Task: estimate the PBE+U result for Mn$_2$Ir$_2$O$_7$ (Fd$\bar{3}$m, No. 227).
Answer: length of lattice vector a 10.03 Å

Task: estimate the PBE result for In$_3$ScO$_6$ (R3, No. 146) (-1% (0001) biaxial strain).
Answer: volume per atom 12.8 Å³/atom

Q: What does PBEsol give for 2H delafossite copper gallium oxide?
A: The ρ is 6.297 g cm⁻³, the mean nearest-neighbour distance is 1.878 Å, the length of lattice vector a is 2.971 Å, the unit-cell parameter c is 11.41 Å and the average Ga-site bond length (6 nearest neighbors) is 1.991 Å.
Experiment gives CuGaO2 (R-3m) a density of 6.034 g/cm³ (X-ray).

Task: estimate the r2SCAN+D3(BJ) result for Ta$_2$W$_2$Se$_7$Te (P1, No. 1) (+1.6% [001] uniaxial strain) (remark: doubtful).
Answer: density of states within about 0.4 eV of the Fermi energy 0.451 states/eV per atom

Task: estimate the PBE result for LaTiGe (P4/nmm) (on the lattice of YTiGe).
Answer: density of states within about 0.2 eV of the Fermi energy 1.118 states/eV per atom

Q: What does LDA give for HgPb$_3$STe$_3$ (Pmm2, No. 25) (remark: without LO-TO splitting)?
A: The top zone-centre optical mode is 222 cm^-1.

Task: estimate the PBE result for TiNbGe$_2$Si$_2$ (C2, No. 5) (uniaxial ε_[100] = +1%, ε$_⊥$ = 0).
Answer: density of states within about 0.2 eV of the Fermi energy 0.279 states/eV per atom

Task: estimate the r2SCAN+rVV10 result for Ge$_3$Si$_{11}$ (Imm2, No. 44) (under 3 GPa).
Answer: calculated direct band gap 0.576 eV

Q: What does PET-OMat-S (machine-learned potential) give for LiCuB$_2$Si$_2$ (P$\bar{3}$m1, No. 164) (remark: without LO-TO splitting)?
A: The top zone-centre optical mode is 773 cm^-1.

Q: What does TPSS give for 2H-silicon carbide (+1.5% (10$\bar{1}$0) biaxial strain)?
A: The calculated direct band gap is 4.070 eV.
When unstrained SiC (cubic, F-43m) is measured, the smallest direct gap is 6.0 eV (300 K).

Task: estimate the r2SCAN result for CuAu-type LiBi.
Answer: density of states within about 0.2 eV of the Fermi energy 0.315 states/eV per atom, Fermi-surface average of v$_F$ 13.40 10⁵ m/s, Hill shear modulus 13.66 GPa, polycrystalline Young's modulus (Hill) 36.57 GPa, elastic stiffness c11 103.5 GPa and elastic stiffness c12 10.33 GPa

Q: What does PET-OMat-S (machine-learned potential) give for ReMnAl$_2$Ge$_2$ (P$\bar{4}$m2, No. 115)?
A: The volume per atom is 16.0 Å³/atom.

Q: What does LDA give for ScGaAlInO$_6$ (R3, No. 146) (-0.75% [0001] uniaxial strain) (remark: without LO-TO splitting)?
A: The top zone-centre optical mode is 686 cm^-1.

Q: What does PBEsol give for MnFePdNi$_5$ (Pmm2, No. 25)?
A: The heat of formation is -0.08 eV per atom.

Q: What does PBEsol give for LiCuBi$_2$S$_6$ (R3, No. 146)?
A: The length of lattice vector a is 6.520 Å, the unit-cell parameter c is 17.12 Å, the ρ is 5.380 g cm⁻³, the mean nearest-neighbour distance is 2.439 Å, the min. S–1NN distance is 2.361 Å and the longest S bond length in the first coordination shell is 2.788 Å.

Task: estimate the PBE+D3(BJ) result for HfPtSe$_4$ (C2/m, No. 12) (+2.4% (100) biaxial strain).
Answer: length of lattice vector a 13.01 Å, unit-cell edge length b 3.803 Å, unit-cell parameter c 6.275 Å, ρ 8.212 g cm⁻³, mean nearest-neighbour distance 2.585 Å and min. Se–1NN distance 2.566 Å

Task: estimate the rev-vdW-DF2 result for TaMoSe$_4$ (P$\bar{6}$m2, No. 187) (+0.8% [11$\bar{2}$0] uniaxial strain).
Answer: length of lattice vector a 3.377 Å, unit-cell parameter c 12.96 Å, ρ 7.655 g cm⁻³, mean nearest-neighbour distance 2.568 Å, min. Se–1NN distance 2.550 Å and longest Se bond length in the first coordination shell 2.593 Å

Task: estimate the MACE-MPA-0 (machine-learned potential) result for Cd$_3$Hg$_2$Te$_5$ (R3m, No. 160).
Answer: Hill shear modulus 12.79 GPa, polycrystalline Young's modulus (Hill) 34.14 GPa, Voigt-Reuss-Hill Poisson ratio ν$_{VRH}$ 0.335, longitudinal wave speed c$_L$ in a polycrystal 2.886 km/s, v$_t$ (polycrystal) 1.437 km/s and Debye temperature Θ$_D$ from the average sound velocity 144.2 K

Q: What does GW (G0W0 from PBE) give for wurtzite aluminum phosphide (P6$_3$mc, No. 186)?
A: The calculated E$_{gap}$ is 2.77 eV.
In the lab, AlP (F-43m) shows a band gap of 2.45 eV (300 K).

Q: What does r2SCAN give for SnGeSi10 (Cm) (-3% biaxial strain in the (100) plane, other dimensions held)?
A: The mean nearest-neighbour distance is 2.321 Å, the min. Sn–1NN distance is 2.495 Å and the longest Sn bond length in the first coordination shell is 2.512 Å.

Task: estimate the PBE result for WC-type molybdenum mononitride (P$\bar{6}$m2, No. 187).
Answer: volume per atom 10.2 Å³/atom
In the lab, MoN (P63mc) shows a volume of 10.01 Å³/atom (diffraction).

Task: estimate the rev-vdW-DF2 result for Ta$_2$Si$_4$C$_3$Ge$_3$ (P3m1, No. 156).
Answer: volume per atom 14.5 Å³/atom

Q: What does PET-OMAD-S (machine-learned potential) give for TaAl (Cmmm, No. 65) (remark: doubtful: it relaxed to a cell whose proportions differ from the given one's by over 8%)?
A: The Hill shear modulus is 52.33 GPa, the polycrystalline Young's modulus (Hill) is 141.4 GPa, the Voigt-Reuss-Hill Poisson ratio ν$_{VRH}$ is 0.352, the longitudinal wave speed c$_L$ in a polycrystal is 4.648 km/s, the v$_t$ (polycrystal) is 2.224 km/s and the Debye temperature Θ$_D$ from the average sound velocity is 293.6 K.

Task: estimate the PET-OMAD-S+D3(BJ) (machine-learned potential) result for Heusler Li$_2$NaSb.
Answer: lowest ω$_{opt}$(Γ) (< 0 if imaginary) 161.2 cm^-1